Na2MoF5 (P4/mmm) by TASK (remark: not the ground state) => magnetic moment per atom 0.38 μB per atom
RuLaBa2O6 (R-3), uniaxial strain ∥ [0001]: +2% by TASK (remark: not the ground state) => magnetic moment per atom 0.30 μB per atom
β-MnB by DFT (LDA) => magnetic moment per atom 0.97 μB per atom; vs lab value: saturation moment per atom 0.96 μB
TiV2Mo (Fm-3m), on the lattice of TiNb2Mo by DFT (PBEsol) => magnetic moment per atom 0.33 μB per atom
LaFe2Al (R-3m) by rSCAN => magnetic moment per atom 0.96 μB per atom
inverse Heusler CoFe2Si, +0.75% equibiaxial strain in (001) by SCAN+rVV10 => magnetic moment per atom 1.25 μB per atom; vs lab value: unstrained CoFe2Si (F-43m): saturation moment per atom 1.22 μB (polycrystal, 5 K, SQUID magnetometry at 5 T)
Cu3Co4Ti (I4/mmm), lattice parameters set to TiCo4Al3 values by DFT (PBEsol) => magnetic moment per atom 0.38 μB per atom
VHfS2Se2 (P2/m) by MS0 => magnetic moment per atom 0.19 μB per atom
FeIr5 (Cmmm) by DFT (PBEsol) => magnetic moment per atom 0.00 μB per atom
AgNi7 (Fm-3m) by PBEsol+SOC => magnetic moment per atom 0.49 μB per atom
CoRhFeSi (F-43m) by DFT (r2SCAN) => magnetic moment per atom 1.40 μB per atom
L12 Mn3Ge (Pm-3m), +2% biaxial strain in the (001) plane by PBEsol+SOC => magnetic moment per atom 1.81 μB per atom; vs lab value: unstrained Mn3Ge (D0_22, I4/mmm): saturation moment per atom 0.23 μB (298 K, composition Mn3.4Ge)
PtIrNiV (Pmmm) by DFT (r2SCAN) => magnetic moment per atom 0.33 μB per atom
D03 NdMg3 by hybrid DFT (HSE06) (remark: doubtful: the run may have ended in a false, metastable or unconverged electronic or spin state) => magnetic moment per atom 0.99 μB per atom
Ag3CrS4 (P-43m) by PBEsol+SOC => magnetic moment per atom 0.14 μB per atom
Mn3Ti2Lu (P4/mmm) by DFT (r2SCAN) (remark: doubtful) => magnetic moment per atom 1.14 μB per atom
GaNiPdTi (F-43m), lattice parameters set to TiPdNiAl values by AM05 => magnetic moment per atom 0.00 μB per atom
CrS (P63/mmc) by BLYP (remark: not the ground state) => magnetic moment per atom 1.83 μB per atom
NiFe2Mn2 (I4mm), uniaxially strained by +1% along [001], zero transverse strain by DFT (r2SCAN) => magnetic moment per atom 2.77 μB per atom
TaTiO4 (I41md) by BEEF-vdW => magnetic moment per atom 0.17 μB per atom
NiTiAs (P63/mmc), lattice parameters set to HfNiAs values by AM05 => magnetic moment per atom 0.00 μB per atom
SrCo3Al2 (P6/mmm) by DFT (r2SCAN) => magnetic moment per atom 0.58 μB per atom
Co2W5Mo (P-4m2) by DFT (PBEsol) => magnetic moment per atom 0.29 μB per atom
Fe4RuTa (F-43m) by hybrid DFT (HSE06) => magnetic moment per atom 2.11 μB per atom